Computed values

| Formula | Space group | System | Method | Remark | Result | lab value |
|---|---|---|---|---|---|---|
| K2ZrTaN6 | #123 | P4/mmm-ordered, unlike-pair fraction 33% | r2SCAN | - | calculated density 4.829 g/cc; average nearest-neighbor distance 2.253 Å | - |
| tantalum (Ta) | #227 | - | BLYP | - | cell volume per atom 19 Å^3/atom | Ta (P-421m): volume 18.34 Å³/atom (diffraction) |
| Pt3S2Se2Te2 | #156 | +3% strain applied along the [11-20] axis | r2SCAN+rVV10 | - | calculated bandgap energy 0.0 eV | - |
| BaSrZr2O6 | Pmma | Pmma order with 67% unlike pairs | LAK | - | calculated bandgap energy 4.1 eV | - |
| Ag4In3 | #139 | - | SOGGA11 | doubtful | density of states within about 0.2 eV of the Fermi energy 0.294 states/eV per atom | - |
| LaIr2GaSi | #107 | - | LAK | - | cell volume per atom 19 Å^3/atom | - |
| potassium hexabromotellurate (K2TeBr6) | #87 | - | PET-MAD-S 1.6 (machine-learned potential) | - | cell volume per atom 34 Å^3/atom | K2TeBr6 (Fm-3m): volume 34.47 Å³/atom (diffraction) |
| defect chalcopyrite manganese gallium selenide | - | spin spiral, turn angle 90° | PBEsol+U | - | net magnetic moment μ 0.0 Bohr magnetons per atom | - |
| Hg2Cd6S7Se | #156 | - | PBEsol | - | photon energy at which the absorption coefficient reaches 10 μm⁻¹ 2.347 eV; 589 nm reflectivity 23.17 %; refractive index at 589 nm 2.805; 589 nm extinction coefficient 0.354; refractive index at 193 nm 2.458; 193 nm extinction coefficient 1.948 | - |
| wurtzite boron phosphide | #186 | strained +4.5% in shear between [1-100] and [11-20] | GFN1-xTB (tight binding) | doubtful | conduction-band effective mass 0.58 m_e | unstrained BP (zincblende, F-43m): electron mass 0.67 m_e (300 K) |
| Pb5Zn2Se3Te4 | #44 | - | PET-MAD-S 1.6 (machine-learned potential) | - | formation energy from the elements -0.5 eV atom⁻¹ | - |
| VMnAl2 | P4/mmm | +1.5% biaxial strain in the (001) plane | PBEsol | - | orbital contribution to the magnetic moment of the most magnetic element 0.027 Bohr magnetons; strain energy 1.397 meV per atom; mean in-plane normal stress in the tension-positive convention 1.775 GPa | - |